MACE-MPA-0 (machine-learned potential) gives AlRh2Si in P4/mmm, tetragonal a V/N of 13.2 Å^3/atom. r2SCAN+rVV10 predicts that VMo2CrO6 in R3, rhombohedral (at p = 6 GPa) has a V/N of 9.5 Å^3/atom. PBEsol gives Ca2PtO4 in Cmmm, orthorhombic a V/N of 14.2 Å^3/atom. HSEsol predicts that Mn2AlGe in I4mm, tetragonal ([110] axis strained uniaxially by +1%) has a V/N of 12.9 Å^3/atom. optB86b-vdW gives Y2ZnGeO6 in R3 a V/N of 11.5 Å^3/atom. PET-MAD-S 1.6 (machine-learned potential) gives In3Ga2AsBi4 in Imm2, orthorhombic a V/N of 33.7 Å^3/atom. PBEsol gives Ru5Ni in P-6m2 (at 5 GPa) a V/N of 12.7 Å^3/atom. PBEsol gives BeHgS2 in P-4m2, tetragonal a V/N of 19.0 Å^3/atom. PBEsol gives Zr2AlSi2 in Immm, orthorhombic a V/N of 16.9 Å^3/atom. GAM gives Au2CdGeTe4 in I-4 a V/N of 34.6 Å^3/atom. When unstrained Cu2CdSnSe4 (I-42m) is measured, the volume is 24.26 Å³/atom (diffraction). HSE06 gives stannite-type Cu2CdSnSe4 ([001] axis strained uniaxially by +4.5%) a V/N of 25.1 Å^3/atom. MACE-MPA-0 (machine-learned potential) gives TaNi2Si2 in I4/mmm, tetragonal a V/N of 12.7 Å^3/atom. SevenNet-0 (machine-learned potential) gives Be2Zn3SSe4 in R3m (at 4 GPa) a V/N of 19.4 Å^3/atom. HSEsol+SOC predicts that ZrVSb in I4/mmm, tetragonal has a V/N of 18.7 Å^3/atom. AM05 gives Li3Te2 in P4mm, tetragonal a V/N of 24.1 Å^3/atom. PET-OMAD-S (machine-learned potential) gives InGa4P3As2 in Imm2, orthorhombic a V/N of 22.1 Å^3/atom. PBEsol+D3(BJ) gives KGaGeSe2S2 in C2 a V/N of 25.8 Å^3/atom. PBEsol predicts that GdAgTe2 in P-42_1m, tetragonal has a V/N of 28.7 Å^3/atom. rVV10 gives W2S in P4/nmm, tetragonal a V/N of 17.1 Å^3/atom. Experimentally, MnSiO3 (P-1) has a volume of 11.60 Å³/atom (diffraction). vdW-DF2 predicts that MnSiO3 in R-3, rhombohedral has a V/N of 10.1 Å^3/atom. r2SCAN predicts that Nb10CoRh in C2/m, monoclinic ((100) biaxial strain, ε = -3%) has a V/N of 16.5 Å^3/atom. PBEsol predicts that BaPdAs in P-6m2, hexagonal has a V/N of 25.2 Å^3/atom. PBEsol gives Zr4PtAg in P4/mmm, tetragonal a V/N of 20.1 Å^3/atom. PBEsol predicts that HfCuAl2 in P4/mmm, tetragonal has a V/N of 15.6 Å^3/atom.